First-principles data

1. rock-salt scandium nitride (space group Fm-3m, cubic): PBEsol mean atomic volume 11.2 Å³ per atom; vs experiment: volume 10.94 Å³/atom (diffraction)